{"formula": "dicalcium germanide", "sg": "Pnma, no. 62", "xc": "r²SCANh", "volume [Å³/atom]": 27.8, "observed": "Ca2Ge (P63mc): volume 31.39 Å³/atom (diffraction)"}
{"formula": "IrSi3", "sg": "P63mc", "xc": "SCAN", "volume [Å³/atom]": 15.1, "observed": "volume 13.57 Å³/atom (diffraction)"}
{"formula": "lanthanum copper oxyselenide", "sg": "P4/nmm, no. 129", "xc": "HSEsol", "volume [Å³/atom]": 17.6, "observed": "volume 18.19 Å³/atom (diffraction)"}
{"formula": "1T-zirconium(IV) sulfide", "xc": "DFT-PBEsol", "volume [Å³/atom]": 22.4}